Calculated properties

AlInZnS₄ [No. 82] was studied in r2SCAN+rVV10, where its V/N equals 22 Å^3/atom. Within r2SCAN, for the best-conducting or the mean polarisation, HgCuS₂ [No. 122] is found to have an energy of the lowest-lying plasmon mode for the most conducting or the mean polarization of 1.90 eV. Within r2SCAN, CeGeO₄ [No. 141] is found to have a computed bandgap energy of 1.9 eV. NaTi2O2N [P-3m1] was studied in PBEsol, where its square-wire resistivity ρ (w = 8 nm, T = 300 K) equals 44.4 μΩ cm. Within PBEsol, Co₂GdB₆ [No. 71] is found to have a mean linear thermal expansion coefficient at room temperature (full QHA, PBEsol) of 6.9 ×10⁻⁶ K⁻¹ and a PBEsol share of the thermal expansion from γ > 0 modes offset by γ < 0 modes at room temperature of 0.0 %. Within r2SCAN, Pd₃Sr₆P₅ [No. 8] is found to have a ΔHf of -1.1 eV atom⁻¹. CuAsSe₃ [No. 162] was studied in r2SCAN, where its net spin moment equals 0.0 μB/atom. Sn₂CoLa [No. 63] was studied in PBEsol, where its ΔHf equals -0.6 eV atom⁻¹. Within r2SCAN+rVV10, triclinic MoO₃·H₂O (remark: without LO-TO splitting) is found to have a highest-frequency Γ mode without LO–TO splitting of 3644 cm-1. Within HSE06, NiAs-type TiS is found to have a computed bandgap energy of 0.0 eV. Within r2SCAN, BeTe [No. 216] is found to have an electron effective mass of 0.37 m₀. In₅RhTh [No. 123] was studied in r2SCAN, where its V/N equals 24 Å^3/atom. Within PBEsol, Al₂OsTc [No. 129] is found to have a net spin moment of 0.0 μB/atom. AlPt₃ [No. 167] was studied in r2SCAN, where its V/N equals 15 Å^3/atom. Within r2SCAN, Ta₂Hg₂O₇ [No. 15] is found to have a net spin moment of 0.0 μB/atom. Within r2SCAN, LiSb₂ [No. 225] is found to have a volumetric mass density of 5.72 g/cc, an energy above the convex hull of competing phases of 146 meV atom⁻¹, a cohesive energy (E_coh) of 2.41 eV atom⁻¹ and an electronic density of states at the Fermi level N(EF) of 0.37 per eV per atom. Within r2SCAN, Sn₂In₂Sr [No. 12] is found to have a ΔHf of -0.3 eV atom⁻¹. Within HSE06, Cs₂S₂O₅ [No. 15] is found to have a computed bandgap energy of 6.0 eV. Within r2SCAN+rVV10, RbCl₅ [No. 194] is found to have a lowest optical phonon frequency at Γ of 21 cm-1 and a highest Γ-point phonon frequency including LO–TO splitting of 474 cm-1. Ni₄Si₃P₉ [No. 146] was studied in r2SCAN, where its computed bandgap energy equals 0.0 eV. CoCaN [No. 131] was studied in r2SCAN, where its maximum local magnetic moment equals 1.40 Bohr magnetons, its magnetisation μ0M equals 0.00 T and its FM stabilisation energy against the most favourable competing order equals -240.9 meV per magnetic atom. ThCuKS₃ [No. 63] was studied in r2SCAN, where its electronic contribution to the dielectric constant equals 5.15, its lowest optical phonon frequency equals 49 cm-1, its highest Γ-point phonon frequency including LO–TO splitting equals 335 cm-1 and its vibrational frequency of copper moving in phase with its own copies equals 127 cm-1. WO₃ [No. 63] was studied in r2SCAN+rVV10, where its lowest optical phonon frequency at Γ equals 72 cm-1, its highest Γ-point phonon frequency including LO–TO splitting equals 1020 cm-1 and its mean wavenumber of the polar vibrational modes equals 115 cm-1. Pt₂Y [No. 63] was studied in r2SCAN, where its volumetric mass density equals 13.76 g/cc and its electronic density of states at the Fermi level N(EF) equals 0.38 per eV per atom. Th₃B₂C₃ [No. 10] was studied in r2SCAN+rVV10, where its volumetric mass density equals 9.76 g/cc, its energy above the convex hull of competing phases equals 2 meV atom⁻¹, its cohesive energy (E_coh) equals 7.40 eV atom⁻¹ and its electronic density of states at the Fermi level N(EF) equals 0.29 per eV per atom. Experiment gives Th3B2C3 (P2/m) a density of 9.94 g/cm³ (from unit cell). Li2PtAl [F-43m] was studied in r2SCAN, where its total solar absorptance of a smooth, flat surface equals 20 %, its plasmonic figure of merit −ε′/ε″ at 800 nm equals 1.94, its R at 800 nm equals 85 %, its luminous transmittance in daylight (10 nm film) equals 42 %, its difference in %R between polarizations (λ = 800 nm) equals 0 points and its second-highest principal plasma energy divided by the highest equals 1. Cd(SeCN)2 [P21/c] was studied in r2SCAN, of the electrons alone, at long wavelengths, where its refr. index equals 1.963 and its birefringence equals 0.377. Within r2SCAN, Li₃La₇B₈O₂₄ [No. 1] is found to have a ΔHf of -3.2 eV atom⁻¹. PbK [No. 166] was studied in r2SCAN+rVV10, where its net spin moment equals 0.0 μB/atom. Within r2SCAN+rVV10, Sc₂MgS₄ [No. 10] is found to have an energy above the convex hull of competing phases of 36 meV atom⁻¹. Within r2SCAN, ZrCs₂F₆ [No. 164] is found to have a V/N of 20 Å^3/atom. In the lab, it shows a volume of 19.81 Å³/atom (diffraction). Within HSE06, HgCs₂O₂ [No. 139] is found to have a computed bandgap energy of 3.4 eV.